First-principles data

At the DFT-r2SCAN level, Mg3Al2Se6 in R3 shows a volume of 26.5 Å³/atom.
At the DFT-HSE06 level, AlGa3O6 in P-1, triclinic shows a theoretical least direct gap of 4.66 eV, a theoretical band gap with spin-orbit coupling of 4.63 eV, a density of 5.416 g/cm³ and an energy above competing phases of 2 meV/atom. When Al0.5Ga1.5O3 (alloy, monoclinic beta, C2/m) is measured, the band gap is 5.15 eV (film, XPS energy loss onset).
According to DFT-r2SCAN, TaMg2N3 in Cmc21, orthorhombic has a net moment of 0.00 μB/atom.
According to r²SCAN+rVV10, LaBi3S6 in P21/m has a shear modulus of 20 GPa and a Young's modulus of 53 GPa.
According to r²SCAN+rVV10, Nb3NiS6 in P6322, hexagonal has a net moment of 0.00 μB/atom.
At the PBEsol+DMFT at 600 K, paramagnetic level, Mn3Mg2O7 in P-1, triclinic shows a largest instantaneous local moment along one axis by DMFT of 3.97 μB, a paramagnet's largest lasting local moment along one axis by DMFT of 3.89 μB and a paramagnet's gap by DMFT of 1.3 eV.
According to DFT-r2SCAN, Ta3AlO9 in C2/c, monoclinic has a shear modulus of 31 GPa and a Young's modulus of 77 GPa.
According to DFT-r2SCAN, Ga2Mn in P4/mmm, tetragonal has an energy of formation of -0.16 eV/atom.
According to r²SCAN+rVV10, the (0001) surface of Ba3(AsO4)2 in R-3m has a surface energy of 0.67 J/m2.
According to DFT-r2SCAN, AlHo3C3 in Pnma, orthorhombic (remark: 4f moments left out) has a net moment of 0.00 μB/atom.
At the r²SCAN+DMFT at 600 K with a fixed double counting, paramagnetic level, CoMn3Si in P213, cubic shows a paramagnet's gap by DMFT of 0.0 eV, a largest instantaneous local moment along one axis by DMFT of 2.89 μB and a paramagnet's largest lasting local moment along one axis by DMFT of 2.30 μB.
At the DFT-r2SCAN level, the (100) surface of Fe6AlGe in P4/mmm shows a surface energy of 2.22 J/m2.
At the DFT-r2SCAN level, Sc7Ge2Te2 in Imm2, orthorhombic (no spin) shows a bulk modulus of 78 GPa.
According to r²SCAN+rVV10, the (10-14) surface of NaInSe2 in R-3m has an ionization energy of 5.43 eV.
According to DFT-r2SCAN, the (11-28) surface of BaGdPd2P2 in P63/mmc has a work function of 3.45 eV.
At the DFT-r2SCAN level, TiZr2N2 in R-3m, rhombohedral shows an energy of formation of -1.52 eV/atom.